Simulation summary

orthorhombic LiHS [Ama2, No. 40], +2.25% shear strain between [001] and [010]; PBE+D3; E_strain: 0.664 meV atom⁻¹; σ_shear: 0.596 GPa
Sr3Hf2NbO9 [P-3m1]; SevenNet-0 (machine-learned potential); C44: 88.46 GPa; Poisson's ratio (Voigt–Reuss–Hill average): 0.300; isotropic aggregate VP: 6.132 km s⁻¹; polycrystalline shear wave velocity: 3.278 km s⁻¹; ΘD (elastic): 451.9 K
tetragonal CaCuO₂ [P4/mmm, No. 123]; DFT-PBE; mean density of states in a window of roughly ±0.2 eV centred on EF: 0.176 states/eV per atom; mean Fermi speed: 6.658 10⁵ m/s
hexagonal close-packed Zn; DFT-PBEsol; volume per atom: 14 Å3/atom [experimental value: volume 15.21 Å³/atom (diffraction)]
Ga2AlAs2Sb [Imm2]; PET-OMAD-S (machine-learned potential); volume per atom: 25 Å3/atom
Ni2Ge [P63/mmc], -2% biaxial strain in the (0001) plane; DFT-PBE; volume per atom: 12 Å3/atom
CaCo2O4 [Fd-3m]; PBEsol+U; volume per atom: 11 Å3/atom
tetragonal GaBN₂ [P4̄m2, No. 115]; TASK; orientationally averaged effective hole mass (harmonic average): 0.486 m_0
trigonal Cr₂Ti₂C₃Si [P3m1, No. 156]; SevenNet-0 (machine-learned potential); C11: 59.87 GPa; C12: 380.0 GPa; C13: 182.9 GPa; C33: 313.2 GPa; C44: 76.01 GPa
delta′-Ti₂N, -1.5% biaxial strain in the (001) plane; DFT-PBE; volume per atom: 12 Å3/atom [experimental value: unstrained Ti2N (I41/amd): volume 12.58 Å³/atom (diffraction)]
tetragonal Sr₃Hf₂O₇ [I4/mmm, No. 139], on the lattice of Sr3Ti2O7; RPBE; orientationally averaged effective hole mass (harmonic average): 1.335 m_0
MoSnS₄, atomically thin sheet; DFT-HSE06 (remark: doubtful: this k-mesh is coarse for a metal); vacuum work function: 5.9 eV